{"formula": "L12 Ir3Hf", "xc": "PET-MAD-S 1.6 (machine-learned potential)", "highest zone-centre vibration of the computed cell [cm⁻¹]": 189.6}
{"formula": "V2ScN2", "sg": "Immm", "xc": "r²SCAN", "density [g/cm³]": 5.102, "mean distance to the nearest neighbour [Å]": 2.014, "lattice constant a [Å]": 3.011, "lattice constant b [Å]": 3.886, "lattice constant c [Å]": 9.729, "mean distance from the V site to its 4 nearest neighbours [Å]": 1.995}
{"formula": "ZnTiGe", "sg": "P-6m2", "xc": "DFT-LDA", "remark": "without LO-TO splitting", "top optical phonon [cm⁻¹]": 267}
{"formula": "GaNb2TiC3", "sg": "R3m", "xc": "RPA@r2SCAN", "energy of formation [eV per atom]": -0.1}
{"formula": "InPdRuMg", "sg": "F-43m", "case": "-1.6% biaxial strain in the (111) plane", "xc": "DFT-LDA", "volume [Å³ per atom]": 15}
{"formula": "half-Heusler PtHfGe", "sg": "F-43m", "xc": "GGA-PBEsol", "lowest optical phonon at the zone centre (negative if imaginary) [cm⁻¹]": 173.0, "mean electronic relative permittivity": 16.85, "mean lattice thermal conductivity at 300 K [W/(m K)]": 18.50, "mean lattice thermal conductivity at 300 K with a single isotope of each element [W/(m K)]": 19.03, "long-wavelength refractive index (mean over directions)": 4.105, "birefringence (extraordinary less ordinary index)": 0.000}
{"formula": "Al3B3As4Sb2", "sg": "P3m1", "case": "-1.5% biaxial strain in the (0001) plane", "xc": "r2SCAN+SOC", "energy relative to the unstrained cell [meV/atom]": 5.281, "mean in-plane stress, positive in tension [GPa]": -2.793}
{"formula": "AlAgNiZr", "sg": "P-6m2", "xc": "EAM (force field)", "volume [Å³ per atom]": 18}
{"formula": "Al4AsSb3", "sg": "Amm2", "xc": "PET-MAD-S 1.6 (machine-learned potential)", "lowest optical phonon at the zone centre (negative if imaginary) [cm⁻¹]": 46.86, "mean lattice thermal conductivity at 300 K [W/(m K)]": 31.27, "mean lattice thermal conductivity at 300 K with a single isotope of each element [W/(m K)]": 31.91}
{"formula": "CuRbCs4O2S", "sg": "P4/mmm", "xc": "MACE-MPA-0 (machine-learned potential)", "lowest optical phonon at the zone centre (negative if imaginary) [cm⁻¹]": 18.30}
{"formula": "PtHf", "sg": "P4/nmm", "xc": "r²SCAN", "volume [Å³ per atom]": 19, "measured": "PtHf (Pm-3m): volume 16.85 Å³/atom (diffraction)"}
{"formula": "Al6Co4NbTa", "sg": "I4/mmm", "case": "+0.5% biaxial strain in the (100) plane", "xc": "r²SCAN", "density of states within about 0.4 eV of the Fermi level [states/eV per atom]": 0.488, "energy relative to the unstrained cell [meV/atom]": 0.636, "mean in-plane stress, positive in tension [GPa]": 1.589}